DFT results

SrPb4Se2S3 [Immm] / HSE06 hybrid DFT / volume: 28.0 Å³/atom
Sc2NbSiO7 [Cm] / r2SCAN meta-GGA / density: 3.827 g/cm³ / mean distance to the nearest neighbour: 1.805 Å / lattice constant a: 6.502 Å / lattice constant b: 8.752 Å / lattice constant c: 5.026 Å / β of the conventional cell: 101.5 °
HfTi2Mg intermetallic [P4/mmm] / DFT-LDA / energy of formation: 0.14 eV/atom
hydrogen bromide phase III, external pressure of 1 GPa / SCAN0 / theoretical smallest direct gap: 6.980 eV
rubidium potassium selenide RbKSe [F-43m] / DFT-LDA (remark: without LO-TO splitting) / top optical phonon: 121 cm-1
Ir2InGa intermetallic [P4/mmm] / HSE12s / volume: 15.1 Å³/atom
trigonal barium disilicide, -2.4% axial strain in the [11-20] direction / r2SCAN meta-GGA / volume: 25.3 Å³/atom; vs experimental value: unstrained BaSi2 (P-3m1): volume 25.20 Å³/atom (diffraction)
La2Co3Ge [R-3m] / HSE06 hybrid DFT (remark: without LO-TO splitting) / top optical phonon: 257 cm-1
Ga4PSb3 [Cm], (001) biaxial strain, ε = -1.6% / HSE06 hybrid DFT / energy relative to the unstrained cell: 5.150 meV/atom / mean in-plane stress, positive in tension: -1.980 GPa
lead cadmium selenide Pb6CdSe7 [I4/mmm] / HSE06 hybrid DFT / theoretical band gap: 0.95 eV
In5Sb3Se3 [Pmm2] / r2SCAN+SOC (remark: doubtful: the gap is so narrow that the bands may be inverted) / mean electron mass: 0.06 m_e
ScVO4 [P2/c], at 3 GPa / r2SCAN meta-GGA / lowest optical phonon at the zone centre (negative if imaginary): 104.9 cm⁻¹ / mean electronic relative permittivity: 6.070 / long-wavelength refractive index (mean over directions): 2.464
barium cadmium antimonide BaCd2Sb [P4mm] / DFT (PBEsol) / lowest optical phonon at the zone centre (negative if imaginary): 45.90 cm⁻¹
barium lanthanum oxide Ba3La4O9 [R3] / MACE-MPA-0 (machine-learned potential) / volume: 20.1 Å³/atom
cesium potassium cadmium arsenide CsKCd2As2 [P-3m1] / r2SCAN meta-GGA (remark: doubtful: the gap is so narrow that the bands may be inverted) / hole mass (harmonic mean over directions): 0.046 m_e
Cd2Zn4Se4STe [P1], with the lattice vectors of Mg2Zn4Se4STe / r2SCAN meta-GGA / static permittivity: 9.3
SiGe [Fmmm] / GFN1-xTB (tight binding) (remark: without LO-TO splitting) / top optical phonon: 442 cm-1; vs experimental value: Si0.5Ge0.5 (diamond-type random alloy, Fd-3m): highest zone-centre phonon 490 cm⁻¹ (film, 300 K, Raman scattering)
magnesium cadmium zinc sulfide MgCdZnS3 [P3m1], (0001)-plane biaxial strain: -3.6%, cell clamped out of plane / MACE-MPA-0 (machine-learned potential) / energy relative to the unstrained cell: 26.75 meV/atom / mean in-plane stress, positive in tension: -5.554 GPa
Rb2AgZrOF5 [I4mm] / DFT-LDA / mean electron mass: 0.53 m_e
copper tin arsenide CuSn2As3 [Cc] / DFT (PBEsol) / energy of formation: -0.04 eV/atom
calcium bismuth oxide Ca4Bi6O13 [Amm2], external pressure of 20 GPa / HSE06 hybrid DFT / lowest optical phonon at the zone centre (negative if imaginary): 60.64 cm⁻¹
Rh3Al5 intermetallic [Cmm2], with the lattice vectors of Ag3Al5 / revTPSS / density of states within about 0.2 eV of the Fermi level: 0.506 states/eV per atom
Zn4S3Te [R3m], -4.5% axial strain along [0001] at fixed cross-section / HSE06 hybrid DFT / lowest optical phonon at the zone centre (negative if imaginary): 39.27 cm⁻¹
CdMg2SSe2 [Imm2] / HSE06 hybrid DFT / theoretical band gap: 3.04 eV